How well do first-principles methods describe Au2(Se2O5)(SeO3)2 (C2/c)?

### Volume
| source | value | notes |
|---|---|---|
| expt. | 14.73 Å³/atom | diffraction |
| r2SCAN+rVV10 | 14.58 Å³/atom | calculated |
| r²SCAN | 15.32 Å³/atom | calculated |